Simulation summary

CuNa2P (Cmcm, orthorhombic)
functional: a thermal average over PBEsol's bands (fitted to HSE06's)
conductivity effective mass of electrons: 0.30 m0

HfPrSbO6 (P312, trigonal)
functional: r2SCAN meta-GGA
V/N: 14 Å³ per atom

ZnGa2GeN4 (I-42m)
functional: evGW0 from r2SCAN
Eg^dir (evGW₀): 3.42 eV
experiment: ZnGa2GeN4 (alloy, P63mc): band gap = 3.02 eV

MoGdO4Br (P-1, triclinic)
functional: r2SCAN meta-GGA
remark: the magnetic order is undecided
largest site-resolved magnetic moment: 6.87 μB
magnetisation μ0M: 0.00 T
E(lowest non-FM order) − E(FM): 0.0 meV per magnetic atom

magnesium orthogermanate (Pnma, orthorhombic)
functional: r2SCAN meta-GGA
r2SCAN Boltzmann-transport lattice thermal conductivity κl along the best-conducting direction at 300 K: 10.09 W/m-K

GaAl4Sb5 (Imm2)
functional: Boltzmann equation in r2SCAN
proportion of κL due to wave-like phonon tunnelling at 300 K (Boltzmann equation, r2SCAN): 0.44 %
κph anisotropy ratio (max/min, 300 K, r2SCAN-BTE): 1.31
minimum over directions of the lattice thermal conductivity κl at 300 K from r2SCAN Boltzmann transport: 33.20 W/m-K
r2SCAN BTE mode-averaged phonon linewidth normalized by frequency at 300 K: 0.30 %
average κL at 300 K (BTE, r2SCAN): 38.02 W/m-K

Sn2Mg4Sr (P42/mnm, tetragonal)
functional: r2SCAN+rVV10
V/N: 26 Å³ per atom

Zn2PN3 (Cmc21, orthorhombic), temperature: 600, bands: hse06, doping: 19
functional: Boltzmann transport at a constant relaxation time (r2SCAN's bands fitted to HSE06's, with spin-orbit coupling)
S (p = 10¹⁹ cm⁻³, T = 600 K, constant τ): 505 uV/K
hole conductivity effective mass at 600 K and a carrier concentration of 10¹⁹ cm⁻³: 1.00 m0
Fermi surface complexity factor at a hole concentration of 10¹⁹ cm⁻³ and 600 K: 4.0
peak thermoelectric power factor (PF) for holes at 600 K with a constant relaxation time of 10 fs: 61.7 μW/(cm K²)
peak thermoelectric power factor (PF) for holes along the most favourable axis at 600 K with a constant relaxation time of 10 fs: 91.9 μW/(cm K²)
ratio of the maximum p-type power factor along the best axis to the worst-axis power factor at the same carrier concentration and 600 K: 2.3

ZnNi3B2 (C2/m, monoclinic)
functional: r2SCAN meta-GGA
ρ_calc: 7.93 g/cm³
formation energy ΔEcp relative to the most competing phases: -14 meV atom⁻¹
atomization energy per atom: 4.93 eV/atom
N(EF): 0.31 per eV per atom

K3SiTe3 (C2/m, monoclinic)
functional: r2SCAN+rVV10
shear modulus: 11 GPa
Young's modulus: 26 GPa

In2Te2S (Imm2, orthorhombic), (100) facet
functional: r2SCAN meta-GGA
surface energy σ: 0.3 J/m²

Ti12Cu9Er2O36 (P-3, trigonal)
functional: r2SCAN+U
V/N: 10 Å³ per atom